1. Zn3Cu (P63/mmc): r²SCAN volume 13.2 Å³/atom
2. Ta2Ti3Mn (R-3m): AM05 volume 15.5 Å³/atom
3. Cu5Au (P2/m): EAM (force field) volume 12.7 Å³/atom
4. AlN (aluminum nitride) (Fm-3m): LDA volume 8.1 Å³/atom [observed: AlN (P63mc): volume = 10.43 Å³/atom (diffraction)]
5. VRhGa (I4mm): PBEsol volume 13.4 Å³/atom
6. InAl2GaP2Bi2 (Amm2): PBEsol volume 26.9 Å³/atom
7. BaCuAlSi2 (I-4m2): PET-OMat-S (machine-learned potential) volume 20.0 Å³/atom
8. BaSWO6 (P3): r²SCAN volume 15.7 Å³/atom